First-principles data

Crystal; Space group; Case; Method; Remark; Result; experimental value
CaAlMn₂Bi₄; Pmm2; -; LDA; -; net magnetic moment μ 0.00 μB/atom; -
Pb₆CdSe₇; R3̄m; -; PBEsol; -; mean atomic volume 27.4 Å^3/atom; -
TaCrMoC₃; P3m1; +1% (0001) biaxial strain; PBEsol; -; computed band gap E_g 0.00 eV; -
AuLiTe₄; P2/c; -; r2SCAN; -; average Li-site bond length (6 nearest neighbors) 3.055 Å; -
SnGeSi2O8; P2/m; -; HSE06@PBE; -; computed band gap E_g 4.39 eV; -
In₄SeS₃; Pm; -; MS2; doubtful: the k-points may have missed a band edge, or a crossing of bands; average electron effective mass 0.34 mₑ; -
InGa₂AlO₆; Cm; +0.5% (100) biaxial strain; PBE; -; mean atomic volume 11.7 Å^3/atom; -
BaPbZr₂O₆; P4/mmm; -1% (001) biaxial strain; HSE06@PBE; -; computed E_g^dir 4.863 eV; -
SnGeSTe; R3m; +1.12% shear strain between [1-100] and [0001]; r2SCAN+rVV10; -; "energy difference ΔE with respect to the unstrained lattice 0.355 meV atom⁻¹; τ_shear 0.384 GPa"; -
CaCdAsI; Pmm2; -; WC; -; computed band gap E_g 1.16 eV; -
Co₄HfZrSi₄; C2/m; -1% (100) biaxial strain; PET-OMAD-S (machine-learned potential); -; mean atomic volume 12.9 Å^3/atom; -
smithsonite (ZnCO3); R-3c; -; RPBE; -; mean atomic volume 10.2 Å^3/atom; volume 9.39 Å³/atom (diffraction)
La3NiGe6; Cmcm; -; PBE; -; net magnetic moment μ 0.00 μB/atom; -
SnGe; Imm2; -0.5% (001) biaxial strain; PBE; -; mean atomic volume 29.6 Å^3/atom; -
FePdCo₂; I4/mmm; -1.2% (001) biaxial strain; LDA; -; net magnetic moment μ 1.58 μB/atom; -
Ni3SO6; R3; +1.5% biaxial strain in the (0001) plane, other dimensions held; HSE06; not the ground state; computed band gap E_g 2.87 eV; -
NaAgH₂S₂; Pccm; -; PET-OMat-S (machine-learned potential); -; enthalpy of formation -0.40 eV atom⁻¹; -
CdI2-type ZrSe₂; -; -; r2SCAN+D3(BJ); -; "isotropic shear modulus μ (Hill approximation) 24.06 GPa; E_VRH 58.54 GPa; E − E(P21/c) -87.73 meV atom⁻¹; ν_VRH 0.216"; -
Hf4ZrN5; R-3m; at 5 GPa; PBEsol; -; DOS near E_F (about ±0.2 eV) 0.321 states/eV per atom; -
Sb2RuFeO6; Pmm2; -; PBE; doubtful; "ρ_calc 6.000 g/cm^3; nearest-neighbor distance averaged over all atoms 1.967 Å; lattice parameter a 3.656 Å; unit cell dimension b 7.786 Å; c 4.827 Å; average Sb-site bond length (8 nearest neighbors) 2.561 Å"; -
NbMoN₂; P3̄m1; -; r2SCAN; -; DOS near E_F (about ±0.2 eV) 0.393 states/eV per atom; -
SrCaRuO₄; I4mm; -; HSE06; -; maximum site-projected spin moment 1.112 Bohr magnetons; -
HfZr₂N₃; C2/m; -; MACE-MPA-0 (machine-learned potential); -; total energy with respect to the P21/m-ordered phase 1.336 meV atom⁻¹; -
Sm₂MnRhO₆; P2₁/c; -; PBE+U; -; mean atomic volume 12.1 Å^3/atom; -
shandite-type Ni3Sn2S2; R-3m; -; r2SCAN; -; enthalpy of formation -0.40 eV atom⁻¹; -
β-NaFeO2-type MgSiN₂; -; -1% (010) biaxial strain; PBEsol; -; mean atomic volume 10.5 Å^3/atom; -
ScGaN2; R-3m; -; PET-OMat-S (machine-learned potential); -; lowest optical phonon frequency at Γ (imaginary shown as negative) -88.82 cm^-1; -
HfW2S3Se3; -; sheet, +1.5% biaxial strain in its plane; PBEsol; -; "energy difference ΔE with respect to the unstrained lattice 6.174 meV atom⁻¹; mean in-plane stress (σ_xx + σ_yy)/2 (negative in compression) 2.019 N/m"; -
PtGe; P3̄m1; -; PBEsol; -; enthalpy of formation -0.11 eV atom⁻¹; PtGe (Pnma): formation enthalpy -91 kJ/mol (by direct synthesis calorimetry)
BaSiN₂; R3m; -; PBE+D3(BJ); -; average electron effective mass 0.24 mₑ; -
La₃Fe₅GeO₁₄; P3; -; r2SCAN; -; maximum site-projected spin moment 4.030 Bohr magnetons; -
SnSb2S2Te2; -; sheet, +0.5% biaxial strain in its plane; PET-OMAD-S (machine-learned potential); -; "energy difference ΔE with respect to the unstrained lattice 0.170 meV atom⁻¹; mean in-plane stress (σ_xx + σ_yy)/2 (negative in compression) 0.260 N/m"; -